Crystal  Symmetry  Case  Method  Remark  Result  measured
CaIrPtSi$_2$ (calcium iridium platinum silicide)  I-4m2  -  LDA  -  wavenumber of the lowest-lying optical phonon at the Brillouin zone centre (negative if imaginary) 107.6 cm⁻¹  -
KBa$_2$SbO  P4/mmm  -  BLYP+D3  -  computed direct gap E$_g$,dir 0.454 eV  -
half-Heusler ScAuSn  F-43m  at 3 GPa  PET-OMAD-S (machine-learned potential)  -  V/N 21.4 Å³/atom  ScAuSn (F-43m) at ambient pressure: volume 22.04 Å³/atom (diffraction)
ZrCo$_2$P$_2$ (zirconium cobalt phosphide)  P-3m1  at 1.5 gigapascals  HSE06  -  wavenumber of the lowest-lying optical phonon at the Brillouin zone centre (negative if imaginary) 184.5 cm⁻¹  -
intermetallic V$_2$Ru  P-3m1  -  PBEsol  -  E$_f$ -0.31 eV per atom  -
ordered MgGe$_{0.5}$Si$_{0.5}$P$_2$  I-4  -  DD-r2SCANH  -  computed energy band gap 2.31 eV  -
BiF$_3$ (bismuth fluoride)  Cmcm  -  HSE06+D3  -  cell parameter a 3.804 Å; length of lattice vector b 7.934 Å; lattice constant c 7.255 Å; density 8.068 g/cm^3; mean nearest-neighbour (NN) spacing 2.292 Å  BiF3 (phase not stated): density 8.3 g/cm³
intermetallic TiNiCu$_2$  P4/nmm  -  LDA  -  mean density of states in a window of roughly ±0.2 eV centred on E$_F$ 0.515 states/eV per atom  -
SiSeH$_2$  Cm  using the SiSH$_2$ cell parameters  optB88-vdW  without LO-TO splitting  highest phonon wavenumber at q = 0 (without LO–TO splitting) 4140 cm⁻¹  -
intermetallic Ca$_{10}$CuAg  I4/mmm  -  r2SCAN+rVV10  -  mean density of states in a window of roughly ±0.4 eV centred on E$_F$ 0.969 states/eV per atom  -
Al3GaS4Te2  Cm  -  PBEsol  -  V/N 25.1 Å³/atom  -
AgInSe (silver indium selenide)  Cmcm  -  PBEsol  -  V/N 24.1 Å³/atom  -
intermetallic Al$_2$Y  I4/mmm  using the Mg$_2$Y cell parameters  PBEsol  -  mean nearest-neighbour (NN) spacing 3.105 Å; average nearest-neighbor distance at the 12-coordinate Al site 3.253 Å  -
ZrS (zirconium sulfide)  P4/nmm  +2% equibiaxial strain in (001)  HSE03  -  computed energy band gap 0.00 eV  unstrained ZrS (NaCl type, Fm-3m): band gap 0 eV (a metal, no gap)
Tl$_2$SrPbBr$_6$ (thallium strontium lead bromide)  R3  -  PBEsol  -  K$_0$ 20 GPa  -
MgSnAsP  I2$_1$2$_1$2$_1$  -  PET-OMat-S (machine-learned potential)  -  V/N 27.0 Å³/atom  -
FeSb2  I4/mcm  -  HSE06  -  magnetic moment per atom 0.98 μB/atom  -
ordered Mg$_{0.75}$Cd$_{0.25}$O  Pmmm  using the Mg$_3$ZnO$_4$ cell parameters  HSE06  -  computed direct gap E$_g$,dir 5.204 eV  -
Cd2GeSn3Se6  C2/m  -  r2SCAN  doubtful: the cell and its end members may not have kept one structure  E$_{mix}$ (ref. CdSnSe$_2$ and GeSnSe$_2$, both P4/mmm) 5.843 meV atom⁻¹  -
Fr$_3$Cs$_3$H$_2$F$_4$  C2/m  -  HSE06  -  computed energy band gap 3.87 eV  -
intermetallic MgTlBi  F-43m  -  HSE06  -  m$_e$* 0.17 mₑ  -
Ti$_2$Fe$_3$P$_2$ (titanium iron phosphide)  R3m  using the Ti$_2$Ru$_3$P$_2$ cell parameters  TASK  -  computed energy band gap 0.85 eV  -
ZrCuGaSn  P-1  -  r2SCAN  -  V/N 17.8 Å³/atom  -
Cs4Cu4Te3Se  Cm  -  r2SCAN  -  E$_f$ -0.75 eV per atom  -